[DFT (LDA)] CaLa2TiO6 [No. 14], -0.75% uniaxial deformation along [010]: volume = 13.0 Å³ per atom
[vdW-DF-cx] CdS (cadmium sulfide) [No. 186]: volume = 24.9 Å³ per atom [experiment: CdS (F-43m): volume 24.81 Å³/atom (diffraction)]
[DFT-PBEsol] Ti2Si3C5 [No. 156]: volume = 11.4 Å³ per atom
[PET-OMAD-S (machine-learned potential)] Si6C5Ge [No. 8], (010) in-plane biaxial strain of -3%: volume = 11.2 Å³ per atom